First-principles data

| Crystal | Symmetry | Case | measured | Theory | Remark | Result |
|---|---|---|---|---|---|---|
| BiSb3Se6 | Cm | point defect Mg(Sb) (site 1 of 3), 1 in every 9 substituted | - | rev-vdW-DF2 | - | cell parameter a 7.026 Å; lattice parameter b 4.070 Å; lattice constant c 19.10 Å; doped-site bond distance d_avg, averaged over the 6 nearest neighbours 2.804 Å; relative variation of the volume per atom -1.575 % |
| tantalum pentoxide (Ta2O5) | Pmmn | - | Ta2O5 (Pmmm): volume = 12.73 Å³/atom (diffraction) | PET-OMAD-S+D3(BJ) (machine-learned potential) | doubtful | cell volume per atom 13.7 A^3/atom |
| anti-CdI2-type dititanium oxide(10-10) slab | - | 10.3-Å-thick slab | - | DFT-PBE | - | mean nearest-neighbour distance 2.081 Å; vertical distance between the film's topmost and bottommost nuclei 9.023 Å; smallest interatomic separation 2.003 Å |
| hafnium oxide (HfO2) | Pbca | point defect Va(Hf)^{0}, periodic cell with 24 atoms | - | DFT (r2SCAN) | - | total magnetization of the cell 4 μB; maximum local spin moment 0.618 μB |
| beta-silicon nitride | P63/m | point defect N(i)^{0}, periodic cell with 28 atoms | - | HSE06@PBE | - | calculated highest occupied to lowest unoccupied eigenvalue gap 2.212 eV; total magnetization of the cell 1 μB; maximum local spin moment 0.162 μB |
| CuCrBr4 | P2/m | - | - | optB88-vdW | doubtful: it includes the strain energy of another functional's geometry | formation energy per atom -0.85 eV atom⁻¹ |
| 2H-silicon carbide(11-20) slab | P63mc | film thickness: 6.2 Å, termination: H | - | DFT (LDA) | - | ionization potential (IP) 5.41 eV |
| cupric oxide (CuO) | P42/mmc | - | - | DFT-PBE | - | cell parameter a 2.949 Å; lattice constant c 5.151 Å |